* ordered Zr0.25Hf0.75O2 (Cmmm), +5.4% shear deformation between [001] and [100]: DFT (PBE) calculated E_g 3.66 eV
* Hf4CP4 (I4/mmm), -3.6% biaxial strain in the (001) plane: DFT (PBE) calculated E_g 0.00 eV
* InS, sheet, +4.5% uniaxial strain along a shortest lattice vector: HSE06@PBE calculated E_g 2.41 eV
* cubic BaTiO3 (Pm-3m): PBEsol0 calculated E_g 3.72 eV [experiment: band gap 3.41 eV (thermal gap from high-temperature equilibrium conductivity (above 600 C), conductivity minimum vs PO2)]
* SrSi (strontium monosilicide) (Pnma): DFT (PBEsol) calculated E_g 0.00 eV
* Ag2Ni3Sn2 (C2/m), -2.4% biaxial strain in the (001) plane: PW91 calculated E_g 0.00 eV
* PbO (lead(II) oxide), 2D form, -1.2% in-plane uniaxial strain perpendicular to the shortest lattice vector: HSE03 calculated E_g 3.50 eV
* cubic AlBiO3, pressure: 5 GPa: HSE06+D3(BJ) calculated E_g 2.83 eV
* SnSi2O6 (C2), -0.5% [100] uniaxial strain: DFT (PBE) calculated E_g 3.24 eV
* Ba2ZrTiO6 (Fm-3m): hybrid DFT (HSE06) calculated E_g 3.75 eV [experiment: Ba2ZrTiO6 (alloy, Pm-3m): band gap 3.3 eV (diffuse reflectance)]
* Cu2AlGaO4 (P-3m1): PBE0 calculated E_g 3.65 eV [experiment: CuAl0.5Ga0.5O2 (alloy, R-3m): band gap 2.84 eV (optical absorption)]
* NaSn2 (I4/mmm): DFT (PBE) calculated E_g 0.00 eV